* orthorhombic Pd3NiSi8 (Cmmm): SevenNet-l3i5 (machine-learned potential) (remark: without LO-TO splitting) highest-frequency Γ mode without LO–TO splitting 326 1/cm
* Sr2Mg3As2O2 (I4/mmm): MACE-MPA-0 (machine-learned potential) (remark: without LO-TO splitting) highest-frequency Γ mode without LO–TO splitting 496 1/cm
* trigonal Cd2SSe (P3m1): PBEsol (remark: without LO-TO splitting) highest-frequency Γ mode without LO–TO splitting 262 1/cm
* In2SeS, 2D slab, -2% in-plane biaxial strain: PBE (remark: without LO-TO splitting) highest-frequency Γ mode without LO–TO splitting 276 1/cm
* Li2O (Fm-3m): PET-MAD-S 1.6 (machine-learned potential) (remark: without LO-TO splitting) highest-frequency Γ mode without LO–TO splitting 563 1/cm [measured: highest zone-centre phonon = 520 cm⁻¹ (antifluorite, powder, Raman spectroscopy)]
* InSc4N5 (R-3m): PBE (remark: without LO-TO splitting) highest-frequency Γ mode without LO–TO splitting 625 1/cm
* trigonal LaYO3 (P3m1), uniaxial strain ε = +2% along [11-20]: PBEsol (remark: without LO-TO splitting) highest-frequency Γ mode without LO–TO splitting 493 1/cm
* trigonal InGaPAs (P3m1): MACE-MPA-0 (machine-learned potential) (remark: without LO-TO splitting) highest-frequency Γ mode without LO–TO splitting 299 1/cm
* orthorhombic FeCo2Mn (Pmmm): PET-OMat-S (machine-learned potential) (remark: without LO-TO splitting) highest-frequency Γ mode without LO–TO splitting 267 1/cm
* orthorhombic In3GaTe4 (Cmmm): PET-MAD-S 1.6 (machine-learned potential) (remark: without LO-TO splitting) highest-frequency Γ mode without LO–TO splitting 129 1/cm
* PbO, 2D slab, +0.5% in-plane biaxial strain: AM05 (remark: without LO-TO splitting) highest-frequency Γ mode without LO–TO splitting 463 1/cm
* TaS2, 2D slab: PBEsol (remark: without LO-TO splitting) highest-frequency Γ mode without LO–TO splitting 375 1/cm
* trigonal Pb6S5Te (P3m1): MACE-MPA-0 (machine-learned potential) (remark: without LO-TO splitting) highest-frequency Γ mode without LO–TO splitting 244 1/cm
* monoclinic Sn3Si2GeS12 (P2), under 2.5 GPa pressure: PBE (remark: without LO-TO splitting) highest-frequency Γ mode without LO–TO splitting 527 1/cm
* rhombohedral CdZn6Se3Te4 (R3m): PET-MAD-S 1.6 (machine-learned potential) (remark: without LO-TO splitting) highest-frequency Γ mode without LO–TO splitting 229 1/cm
* cubic BaTiO3 (Pm-3m), +2% (001) biaxial strain, out-of-plane dimension fixed: PET-OMat-S (machine-learned potential) (remark: without LO-TO splitting) highest-frequency Γ mode without LO–TO splitting 439 1/cm [measured: unstrained BaTiO3 (P4mm): highest zone-centre phonon = 519 cm⁻¹ (polycrystal, Raman)]
* TiNiSi (P-62m): PET-OMat-S (machine-learned potential) (remark: without LO-TO splitting) highest-frequency Γ mode without LO–TO splitting 420 1/cm
* Si2Bi3PO14 (P1): MACE-MPA-0 (machine-learned potential) (remark: without LO-TO splitting) highest-frequency Γ mode without LO–TO splitting 1059 1/cm
* monoclinic ZrTi2PdSi4 (Pm): PET-OMat-S (machine-learned potential) (remark: without LO-TO splitting) highest-frequency Γ mode without LO–TO splitting 423 1/cm
* hexagonal ThHg2 (P6_3/mmc): PBEsol (remark: without LO-TO splitting) highest-frequency Γ mode without LO–TO splitting 135 1/cm
* tetragonal NbAs (I4_1md): LDA (remark: without LO-TO splitting) highest-frequency Γ mode without LO–TO splitting 270 1/cm [measured: highest zone-centre phonon = 268 cm⁻¹ (at room temperature, by Raman spectroscopy, on a single crystal)]
* orthorhombic CrB, uniaxial strain ε = -2% along [010]: PBEsol (remark: without LO-TO splitting) highest-frequency Γ mode without LO–TO splitting 841 1/cm
* trigonal Al2Cu (P-3m1), biaxially strained by +2% in the (0001) plane: PBEsol (remark: without LO-TO splitting) highest-frequency Γ mode without LO–TO splitting 339 1/cm
* ZrTe2, 2D slab: PBEsol (remark: without LO-TO splitting) highest-frequency Γ mode without LO–TO splitting 215 1/cm
* tetragonal In2PSb (P-4m2), cell parameters taken from In2AsSb: PBE+D3 (remark: without LO-TO splitting) highest-frequency Γ mode without LO–TO splitting 268 1/cm
* Zn4GeSiO8 (P3m1): rigid-ion Morse (force field) (remark: without LO-TO splitting) highest-frequency Γ mode without LO–TO splitting 897 1/cm
* tetragonal Pb5STe4 (I4/mmm): GFN1-xTB (tight binding) (remark: without LO-TO splitting) highest-frequency Γ mode without LO–TO splitting 263 1/cm
* tetragonal LaCuOTe (P4/nmm): PBEsol (remark: without LO-TO splitting) highest-frequency Γ mode without LO–TO splitting 403 1/cm
* AlB2-type TiB2 (P6/mmm), under 12 GPa pressure: PBEsol (remark: without LO-TO splitting) highest-frequency Γ mode without LO–TO splitting 949 1/cm
* L10 FePt (P4/mmm): SevenNet-0 (machine-learned potential) (remark: without LO-TO splitting) highest-frequency Γ mode without LO–TO splitting 139 1/cm
* rhombohedral SnCSi6 (R3m): MACE-MPA-0 (machine-learned potential) (remark: without LO-TO splitting) highest-frequency Γ mode without LO–TO splitting 518 1/cm
* Nb2CrCo3 (P63/mmc): PET-OMat-S (machine-learned potential) (remark: without LO-TO splitting) highest-frequency Γ mode without LO–TO splitting 347 1/cm